Calculated properties

compound  symmetry  case  functional  cell volume per atom [A^3/atom]  experimental value
O4TiV  P2_1/c, #14  biaxially strained by -1% in the (001) plane  GGA-PBEsol  10  -
NbWTe4  P-6m2  -2% uniaxial strain along [1-100]  rev-vdW-DF2  26  -
CrO12OsW2  Imm2, #44  -  BLYP  14  -
AgAu2CuNa12O8  Amm2, #38  biaxially strained by -2% in the (001) plane  GGA-PBE  18  -
Nb2S5  C2/m  -  MACE-MPA-0 (machine-learned potential)  30  -
NiPtSi  F-43m, #216  P = 15 GPa  GGA-PBE  14  -
ilmenite-type MgO3Sn  R-3, #148  -  MACE-MPA-0 (machine-learned potential)  12  -
Se4SnTi  P3m1, #156  ε_[0001] = +1.5%, uniaxial  PBE+D3(BJ)  24  -
bct Sn  I4/mmm, #139  optimized from an Immm cell  r²SCAN  27  volume 29.51 Å³/atom (diffraction)
O4SiSn  P2_1/c, #14  ε_[100] = +2%, uniaxial  TPSS  10  -
wurtzite InN  P6_3mc, #186  -  GGA-PBEsol  15  volume 15.39 Å³/atom (diffraction)
Ag2Cl6Re  R-3, #148  biaxially strained by -2.4% in the (0001) plane  rev-vdW-DF2  22  unstrained Ag2Cl6Re (R-3): volume 23.19 Å³/atom (293 K, diffraction)
AlAs2Ga2P  Pm, #6  biaxially strained by -1% in the (001) plane  SevenNet-0 (machine-learned potential)  22  -
CoNbZr2  I-42m, #121  -  GGA-PBE  18  -
Ni2AuSn  P4/mmm  +2.4% biaxial strain in the (001) plane  PET-OMat-S (machine-learned potential)  15  -
Co2Cu2GaIn  P-6m2, #187  -  GGA-PBE  14  -
AsNa6PSe8  P-4, #81  biaxially strained by -0.75% in the (001) plane  GGA-PBEsol  24  -
Al3InMg2O8  Cm, #8  biaxially strained by -1.6% in the (100) plane  GGA-PBEsol  10  -
C2Co3Mg2Ni3  P-4m2, #115  -  GGA-PBEsol  11  -
InAlN2  I-42d  +1.2% biaxial strain in the (001) plane  PBEsol+D3(BJ)  13  -
Al2CHf4N  P-3m1, #164  -  PET-MAD-S 1.6 (machine-learned potential)  16  -
Si4Ta2TiZr  Pmm2, #25  ε_[010] = +0.75%, uniaxial  MACE-MPA-0 (machine-learned potential)  16  -
TaSi2C3  P3m1  -  MACE-MPA-0 (machine-learned potential)  12  -
tetragonal BaO3Ti  -  biaxially strained by -1% in the (100) plane  WC  13  unstrained BaO3Ti (P4mm): volume 12.86 Å³/atom (diffraction)